{"compound": "orthorhombic GeMg2O4", "space_group": "Imma", "system": "4 GPa", "observed": "GeMg2O4 (Fd-3m) at ambient pressure: volume = 10.01 Å³/atom (diffraction)", "method": "GGA-PBEsol", "atomic volume [Å³/atom]": 10.1}
{"compound": "trigonal C6NbZr5", "space_group": "P-3m1", "method": "PET-OMAD-S (machine-learned potential)", "ΔEf [eV/atom]": -0.90}
{"compound": "CdGaAsS", "space_group": "R3m", "method": "r²SCAN", "Debye temperature from elastic wave velocities [K]": 286.9}
{"compound": "V2TaNbC4", "space_group": "P2/m", "method": "GGA-PBEsol", "Debye temperature from elastic wave velocities [K]": 772.3}
{"compound": "trigonal Hf3N4Sc2", "space_group": "P-3m1", "method": "GGA-PBEsol", "ΔEf [eV/atom]": -1.83}
{"compound": "monoclinic CaO6Sb2", "space_group": "C2/m", "method": "r2SCAN+D3(BJ)-ATM", "⟨ε∞⟩": 3.474, "n_avg (long-wavelength limit, mean over directions)": 1.864}
{"compound": "monoclinic AgBiLiLuTe4", "space_group": "P2/m", "method": "PET-MAD-S 1.6 (machine-learned potential)", "Debye temperature from elastic wave velocities [K]": 169.9}
{"compound": "BaPb3S4", "space_group": "Cmmm", "system": "+1.6% uniaxial strain along [010], other dimensions held", "method": "GLLB-SC", "theoretical direct gap Eg,dir [eV]": 1.985}